Computed values

hybrid DFT (HSE06) predicts that RbAuH3 [I4/mmm] has a calculated bandgap energy of 3.17 eV.
HSE12s+SOC gives tetragonal NbTi2Si2 [P4/mbm, tetragonal] (-3% uniaxial strain along [110]) a calculated bandgap energy of 0.00 eV.
LDA+U predicts that rhombohedral Zn2Sn2SSe3 [R3m, rhombohedral] has a calculated bandgap energy of 0.00 eV.
hybrid DFT (HSE06) gives tetragonal AlInPt6 [P4/mmm, tetragonal] a calculated bandgap energy of 0.00 eV.
r2SCAN+SOC predicts that cubic PtRu4Ti [F-43m, cubic] (on the lattice of TiCo4Pt) has a calculated bandgap energy of 0.00 eV.
PBEsol+DMFT predicts that monoclinic NiFe2 [C2/m, monoclinic] has a calculated bandgap energy of 0.00 eV.
hybrid DFT (HSE06) gives tetragonal GaAg2CaS4 [I-42m, tetragonal] (on the lattice of SrAg2GaS4) a calculated bandgap energy of 0.00 eV.
WC gives fergusonite lutetium tantalate [C2/c, monoclinic] (-2.4% biaxial strain in the (001) plane) a calculated bandgap energy of 3.89 eV.
HSE03 gives orthorhombic Mo5Ti [Cmmm, orthorhombic] (on the lattice of VMo5) a calculated bandgap energy of 0.00 eV.
evGW0@r2SCAN gives rhombohedral NaTe [R3m, rhombohedral] a calculated bandgap energy of 1.72 eV.
hybrid DFT (HSE06) predicts that LaCuGa3 [Fmm2] has a calculated bandgap energy of 0.00 eV. Measurements on LaCuGa3 (I4mm) find a band gap of 0 eV (a metal, no gap).
rVV10 gives triclinic SbP3O4F4 [P1, triclinic] (on the lattice of AsP3O4F4) a calculated bandgap energy of 3.40 eV.